First-principles data

compound; symmetry; case; measured; theory; remark; result
NiO; Fm-3m; In substituting for Ni, 1 in 16; -; DFT (PBEsol); not the ground state; "a-axis lattice constant 4.168 Å; average distance from the dopant site to its 6 nearest neighbors 2.148 Å; ΔV/V (per-atom volumes) 4.061 %"
Ca₂N (112̄0); R3̄m; film 3.6 angstroms in thickness; -; DFT (r2SCAN); -; density of electronic states g(E) within roughly 0.2 eV on either side of the Fermi level 0.346 states/eV per atom
Pt₃S₈Ta; -; 2D form; -; PET-OMAD-S (machine-learned potential); -; maximum zone-centre phonon frequency ω_max of the modelled cell 343.2 cm⁻¹
ordered Hf₀.₅Zr₀.₅N; P4/mmm; biaxially strained by +1% in the (001) plane; -; DFT (PBEsol); -; density of electronic states g(E) within roughly 0.4 eV on either side of the Fermi level 0.306 states/eV per atom
AlCdInO₄ (112̄0); R3m; film 6.7 angstroms in thickness; -; DFT (PBE); -; "mean NN distance 1.977 Å; geometric slab thickness excluding atomic radii 5.760 Å; closest atom–atom distance 1.789 Å"
Pb5S3SeTe; R3m; (11-20) surface, 8.6 Å film; -; DFT-LDA; -; electron affinity χ 3.85 eV
eta2-AlCu; C2/m; (100) surface, 5.9 Å film; -; DFT (PBEsol); -; E_vac − EF 4.29 eV
AlF₄K; -; (100) surface slab, around 7 Å in thickness, indices relative to the ordered structure's axes, outermost F exchanged for H; -; HSEsol; -; electron affinity χ 1.17 eV
ordered Ga₀.₈₇₅Al₀.₁₂₅P; P3m1; -; -; DFT (PBEsol); -; "a-axis lattice constant 3.835 Å; unit-cell edge length c 25.28 Å"
IrRuSnZn (1 1 0); P4mm; film 8.8 angstroms in thickness; -; DFT (PBEsol); -; density of electronic states g(E) within roughly 0.2 eV on either side of the Fermi level 0.830 states/eV per atom
KSbO3; R-3; (10-11) surface, 13.6 Å film; -; DFT (r2SCAN); -; electron affinity χ 1.81 eV
S₈Sn₂TaV; -; 2D form; -; DFT (PBEsol); -; net magnetization 0.11 Bohr magnetons per atom
anatase O₂Ti (1 0 0); -; film 5.7 angstroms in thickness; O2Ti (anatase, I41/amd): ionisation energy = 7.3 eV (valence band maximum relative to vacuum); hybrid DFT (HSE06); -; ionisation energy 7.96 eV
ordered Mg₀.₈Zn₀.₂O; -; (100) surface slab, slab thickness ca. 9 Å, Miller indices {211} in the underlying cubic lattice, Sn substitution at the outermost Mg positions; -; HSE06@PBE; -; theoretical Eg (direct) 2.569 eV
Mo₃Ta₂ (0 1 0); Fmmm; film 9.2 angstroms in thickness; -; LDA (VWN); doubtful: it includes the strain energy of another functional's geometry; surface energy γ 2.96 J m-2
C₂VZr; R3̄m; -; -; DFT (PBEsol); -; formation enthalpy -0.63 eV atom⁻¹
AlBCO; P3m1; 2D form, 3-layer slab; -; rev-vdW-DF2; -; "mean NN distance 1.712 Å; vertical height h between the lowest and highest atoms 14.05 Å; average interlayer spacing 5.626 Å"
CoCrS2Br2; Pmm2; sheet, 1 layer; -; rev-vdW-DF2; doubtful; "density of electronic states g(E) within roughly 0.2 eV on either side of the Fermi level 0.214 states/eV per atom; spin polarization near the Fermi level 38.76 %"
Cd₂HgS₂Se (112̄0); P3m1; film 8.4 angstroms in thickness; -; PBE+D3; -; ionisation energy 5.69 eV
CaB3C3; R3m; neutral H interstitial, 28-atom cell; -; DFT (PBE); -; density of electronic states g(E) within roughly 0.4 eV on either side of the Fermi level 0.257 states/eV per atom
graphite (C); P6₃/mmc; 2D form, 3-layer slab; C (graphene monolayer, P63/mmc): work function = 4.4 eV (monolayer, UPS); revTPSS; doubtful; E_vac − EF 4.21 eV
Cd₃S₂Se₂Zn (0 1 0); Cm; film 10.3 angstroms in thickness; -; DFT (PBEsol); -; electron affinity χ 4.24 eV
α-LiAlO2; R-3m; -; -; DFT (PBEsol); -; "theoretical largest gap near EF 6.379 eV; theoretical energy gap between occupied and unoccupied states 6.379 eV"
wurtzite CdTe (101̄0); P6₃mc; film 7.9 angstroms in thickness; CdTe (P63mc): band gap = 1.47 eV (film, UV-Vis absorption); DFT (PBEsol); -; theoretical Eg (direct) 1.396 eV